In the lab, Au (Fm-3m) shows a volume of 16.96 Å³/atom (diffraction). gold was studied in LAK, where its volume equals 19.3 Å³ per atom.

Within PET-OMat-S (machine-learned potential), orthorhombic ZnTiNiO4 (Imma) is found to have a volume of 10.9 Å³ per atom.

Within DFT (PBEsol), rhombohedral PbRhAs2 (R3m) (at 4 GPa) is found to have a volume of 23.7 Å³ per atom.

In experiments on CoPt (P4/mmm), the volume is 13.34 Å³/atom (diffraction). L11 CoPt was studied in EAM (force field), where its volume equals 12.9 Å³ per atom.

monoclinic AsGaSe2Te (Cm) was studied in rev-vdW-DF2, where its volume equals 24.3 Å³ per atom.

cubic Ti5SiN8 (F-43m) (+2% biaxial strain in the (001) plane) was studied in PET-MAD-S 1.6 (machine-learned potential), where its volume equals 10.6 Å³ per atom.

Within DFT (PBEsol), trigonal Al2NP (P3m1) (-0.5% biaxial strain in the (0001) plane) is found to have a volume of 14.8 Å³ per atom.

orthorhombic Al3P2As (Imm2) was studied in PET-OMat-S (machine-learned potential), where its volume equals 21.7 Å³ per atom.